{"formula": "rhombohedral BiI3", "sg": "R-3", "xc": "r2SCAN", "computed lowest direct bandgap [eV]": 2.85, "lab value": "smallest direct gap = 1.96 eV (single crystal, spectroscopic ellipsometry)"}
{"formula": "tetragonal TlS", "sg": "I4/mcm, #140", "xc": "rVV10", "computed lowest direct bandgap [eV]": 0.88, "lab value": "TlS (TlS II, α-NaFeO2 type, R-3m): optical gap = 1.0 eV (298 K, metastable high-pressure phase, measured at ambient pressure; approximate, ±0.1 eV, optical absorption)"}
{"formula": "Pb7Bi4Se13", "sg": "C2/m", "case": "on the r2SCAN+rVV10 structure", "xc": "HSE06 with spin-orbit coupling", "computed lowest direct bandgap [eV]": 0.33, "lab value": "band gap = 0.29 eV (monoclinic)"}
{"formula": "Zn2Te3O8", "sg": "C2/c, #15", "xc": "HSE06, corrected for spin-orbit coupling", "computed lowest direct bandgap [eV]": 4.80}
{"formula": "Bi3O4Cl", "sg": "C2/c, #15", "case": "on the r2SCAN structure", "xc": "B3LYP", "computed lowest direct bandgap [eV]": 4.08}
{"formula": "rock-salt NaF", "sg": "Fm-3m", "xc": "PBE0", "computed lowest direct bandgap [eV]": 9.24, "lab value": "band gap = 11.5 eV"}
{"formula": "antifluorite K2Te", "case": "on the r2SCAN+rVV10 structure", "xc": "evGW0", "computed lowest direct bandgap [eV]": 4.32}
{"formula": "Cs2SnP2Se6", "sg": "P21/c, #14", "case": "on the r2SCAN+rVV10 structure", "xc": "PBE0", "computed lowest direct bandgap [eV]": 3.40, "lab value": "band gap = 2.06 eV (monoclinic)"}
{"formula": "carlinite (Tl2S)", "case": "on the r2SCAN+rVV10 structure", "xc": "evGW0", "computed lowest direct bandgap [eV]": 1.73, "lab value": "band gap = 1.12 eV (anti-CdI2-type superstructure, optical absorption)"}
{"formula": "delafossite CuGaO2", "sg": "R-3m", "xc": "HSE06", "computed lowest direct bandgap [eV]": 3.80, "lab value": "CuGaO2 (Pna21): band gap = 1.47 eV (powder, diffuse reflectance absorption edge)"}
{"formula": "NaSc(SeO3)2", "sg": "Pnma, #62", "case": "on the r2SCAN structure", "xc": "DD-r2SCANH with spin-orbit coupling", "computed lowest direct bandgap [eV]": 6.85, "lab value": "optical gap = 5.5 eV (298 K, UV-vis diffuse reflectance)"}
{"formula": "cubic BaSnO3", "sg": "Pm-3m", "case": "on the r2SCAN structure", "xc": "GLLB-SC", "computed lowest direct bandgap [eV]": 3.25, "lab value": "smallest direct gap = 3.5 eV (cubic perovskite, approximate)"}
{"formula": "dimorphite (As4S3)", "xc": "HSEsol", "computed lowest direct bandgap [eV]": 2.78}
{"formula": "RbSn2Br5", "sg": "I4/mcm, #140", "case": "on the r2SCAN+rVV10 structure", "xc": "TASK", "computed lowest direct bandgap [eV]": 3.45, "lab value": "band gap = 3.08 eV (powder, diffuse reflectance)"}
{"formula": "marcasite-type RuAs2", "sg": "Pnnm, #58", "xc": "HSE06", "computed lowest direct bandgap [eV]": 1.59}
{"formula": "TlCl", "sg": "Pm-3m, #221", "case": "on the r2SCAN+rVV10 structure", "xc": "G0W0@HSE06", "computed lowest direct bandgap [eV]": 3.77, "lab value": "smallest direct gap = 3.42 eV"}